Compound; Symmetry; Case; Theory; Remark; Result; measured
Pd2AuCu2; C2/m; -; BEEF-vdW; -; E_f -0.11 eV atom⁻¹; -
Hf2ZrVN4; Pmmm; -; HSE06; -; calculated energy band gap 0.00 eV; -
MgCd2Sb2; P-3m1; -; MACE-MPA-0 (machine-learned potential); -; E_f -0.14 eV atom⁻¹; -
RhAsTe; P213; -; r2SCAN; without LO-TO splitting; ω_max(Γ) 245 cm-1; -
tialite (Al2TiO5); -; uniaxially strained by +2% along [001]; PBEsol; -; cell volume per atom 10.3 Å3/atom; -
Sn3O4; P21/c; uniaxially strained by -1% along [001]; HSE12s; -; calculated energy band gap 2.45 eV; Sn3O4 (P21/c): band gap 2.46 eV (powder, nanostructure, UV-vis diffuse reflectance)
AlTe; Fm-3m; uniaxially strained by +0.75% along [001]; r2SCAN; without LO-TO splitting; ω_max(Γ) 129 cm-1; -
MgTlBiCl6; P312; -; r2SCAN; -; directional harmonic mean hole mass ⟨1/mh*⟩⁻¹ 1.953 mₑ; -
NaCaScF6; P3; -; r2SCAN; -; cell volume per atom 11.2 Å3/atom; -
Sc3C; P63/mcm; on the lattice of Sc3O; HSE12; -; density of states within about 0.2 eV of the Fermi energy 0.764 states/eV per atom; -
I; P2/c; -2% biaxial strain in the (001) plane; LDA; -; calculated smallest valence-to-conduction band gap at the same k-point 0.724 eV; unstrained I (Cmce): band gap 1.35 eV (electrical and photoconductivity measurements)
LaSc2Ga3; P4/mmm; -; vdW-DF-cx; -; calculated energy band gap 0.00 eV; -
Sb4Se3; R-3m; uniaxially strained by +1% along [1-100]; r²SCAN+D3(BJ); -; cell volume per atom 28.4 Å3/atom; -
BaWO3; Pm-3m; -; r2SCAN; -; E_f -2.57 eV atom⁻¹; -
RhPdZnAl; P4mm; uniaxially strained by -1.5% along [110]; rVV10; doubtful: this method may have relaxed the cell to another structure than the given one; cell volume per atom 14.3 Å3/atom; -
NbAuAl2; P4/mmm; -; MACE-MPA-0 (machine-learned potential); -; cell volume per atom 16.3 Å3/atom; -
ScTiZr6Cu4; I4mm; (001) in-plane biaxial strain of -1.2%; PBEsol; -; "density of states within about 0.4 eV of the Fermi energy 0.737 states/eV per atom; E_strain 2.042 meV/atom; ⟨σ∥⟩ (tension positive) -1.468 GPa"; -
CuAu-ordered CuAlS2; -; pressurized to 9 GPa; r2SCAN; -; volume change -7.937 %; -
NiP2; Pnnm; -; r2SCAN; -; "density of states within about 0.2 eV of the Fermi energy 0.206 states/eV per atom; polycrystalline shear modulus in the Voigt-Reuss-Hill approximation 99.16 GPa; isotropic Young's modulus in the Voigt–Reuss–Hill (VRH) scheme 244.5 GPa; VRH Poisson's ratio 0.233; polycrystalline longitudinal elastic wave velocity vl 7.637 km/s; transverse elastic wave velocity in the polycrystal 4.506 km/s"; -
InGa2; I4/mmm; at the lattice parameters of InSn2; optB86b-vdW; doubtful; "density of states within about 0.2 eV of the Fermi energy 0.575 states/eV per atom; average Fermi velocity 8.239 10⁵ m/s"; -
Sr2IrRuFe2Sn4; C222; at the lattice parameters of Sr2IrRuFe2Ge4; HSEsol; -; "density of states within about 0.2 eV of the Fermi energy 0.328 states/eV per atom; spin polarization near EF 19.33 %; highest spin moment of any atom 3.032 μ_B"; -
GaB3N2As2; Imm2; -; r²SCAN+D3(BJ); doubtful; directional harmonic mean hole mass ⟨1/mh*⟩⁻¹ 0.360 mₑ; -
RbKNaAs; P63mc; -; LDA; doubtful: the gap is so narrow that the bands may be inverted; me* 0.10 mₑ; -
SnGe5S2Te4; Cm; -2% uniaxial strain along [100]; PBEsol; doubtful: the cells may differ in a second way, such as a distortion that only some of them made, so their differences needn't come from the stated change; σ (uniaxial, tension positive) -0.673 GPa; -
Be4SeS3; Amm2; -; HSE06; -; E_f -1.07 eV atom⁻¹; -
Sc2InAl2N5; R-3m; -; PBEsol; -; "directional harmonic mean hole mass ⟨1/mh*⟩⁻¹ 0.609 mₑ; polycrystalline shear modulus in the Voigt-Reuss-Hill approximation 148.5 GPa; isotropic Young's modulus in the Voigt–Reuss–Hill (VRH) scheme 363.9 GPa; elastic tensor component C11 433.9 GPa; elastic tensor component C12 128.3 GPa"; -
In4Al3PAs6; R3m; -; TM; -; directional harmonic mean hole mass ⟨1/mh*⟩⁻¹ 0.175 mₑ; -
NbTi3N4; Pmmm; -; r2SCAN; -; cell volume per atom 9.8 Å3/atom; -
Hf2N2Te; Immm; -; PBEsol; -; E_f -1.54 eV atom⁻¹; -
Au2PdZn; P4/mmm; -; LDA; -; E_f -0.21 eV atom⁻¹; -
NbMoN; P4/nmm; -1% biaxial strain in the (001) plane; r²SCAN+rVV10; -; cell volume per atom 12.2 Å3/atom; -
cinnabar-type HgO; -; -; GW (G0W0@HSE06); -; calculated energy band gap 2.58 eV; HgO (montroydite, Pnma): band gap 1.9 eV